* stishovite (silicon(IV) oxide) in P42/mnm, (100) facet, 6.4 Å thick layer: HSE06@PBE calculated band-gap energy 6.5 eV; vs lab value: bulk SiO2 (P42/mnm): optical gap = 8.75 eV (single crystal, 290 K, optical absorption threshold)
* ordered Sn0.5Ge0.5O2 in P-421m, (100) facet, 4.6 Å thick layer: LDA electron affinity 6.1 eV
* Mg-Hf compound MgHf in R-3m, neutral missing Hf atom (VHf), Hf-rich environment, 32 atoms per supercell: PET-MAD-S 1.6 (machine-learned potential) defect formation energy 1.7 eV
* CdZnS2 in P-4m2, neutral Zn-on-S antisite, 32-atom cell: mBJ calculated width of the largest electronic gap close to E_F 1.647 eV, calculated energy of the lowest unoccupied state relative to the highest occupied state 1.071 eV
* M'-YTaO4 in P2/c: PBE mean atomic volume 13 Å^3/atom; vs lab value: volume = 12.22 Å³/atom (diffraction)
* TaMo3S6Se2 in Pm, Cl on the S site (ClS) (site 2 of 6), 1-in-12 replacement: PBE+D3(BJ) lattice parameter a 5.572 Å, cell length b 3.214 Å, unit cell dimension c 12.25 Å, average bond length at the dopant site (3 nearest neighbors) 2.487 Å, atomic volume change ΔΩ/Ω_0 0.308 %
* VCrH in Cm, (010) surface, 4.3 Å film: PBE (remark: doubtful) electronic DOS in a window of about ±0.2 eV centered on the Fermi energy 0.948 states/eV per atom
* Fe4SiGeO8 in F-43m: CHGNet 0.3.0 (machine-learned potential) modulus of rigidity (Hill average) 26.58 GPa, E_Hill 74.62 GPa, maximum zone-centre phonon frequency ω_max of the modelled cell 685.4 cm^-1, excess enthalpy over a mechanical mixture of Fd-3m Fe2SiO4 and Fd-3m Fe2GeO4 2.839 meV atom⁻¹, Voigt-Reuss-Hill Poisson ratio ν_VRH 0.404, longitudinal wave speed c_L in a polycrystal 5.753 km s⁻¹
* titanium diantimonide in I4/mcm, (101) facet, 6.5 Å thick layer: r2SCAN+SOC (remark: doubtful: it includes the strain energy of another functional's geometry) surface energy σ 0.9 J/m^2
* Pd4ZnAl in Pmn21, (100) surface, 4.1 Å film: PBEsol (remark: doubtful) electronic DOS in a window of about ±0.2 eV centered on the Fermi energy 0.400 states/eV per atom
* Ni-Cu-Al compound Ni3Cu3Al2 in P-4m2, Pd on the Ni site (PdNi) (site 2 of 3), 1-in-12 replacement: PBEsol substitutional energy -0.2 eV
* tungsten monophosphide in P-6m2, neutral interstitial W (W_i), 36-atom simulation cell: PBE electronic DOS in a window of about ±0.4 eV centered on the Fermi energy 0.428 states/eV per atom
* Pt-Ni-Cu-Al compound PtNi2Cu2Al5 in P3m1, neutral interstitial Ni (Ni_i), 30-atom cell, chemical potentials of the pure elements: AM05 (remark: doubtful: it includes the strain energy of another functional's geometry) defect formation energy -1.0 eV
* Ti-Rh-Co-Al compound TiRhCoAl in P4mm: PBEsol lattice parameter a 2.998 Å, unit cell dimension c 5.760 Å
* InAlNSb in P3m1, (11-20) facet, 7.8 Å thick layer: PET-OMat-S (machine-learned potential) surface energy σ 0.1 J/m^2
* sodium lithium fluoride NaLi2F3 in P21/m, Pb on the Na site (PbNa), 1-in-4 replacement: r2SCAN+D3(BJ) calculated width of the largest electronic gap close to E_F 4.764 eV, calculated energy of the lowest unoccupied state relative to the highest occupied state 0.000 eV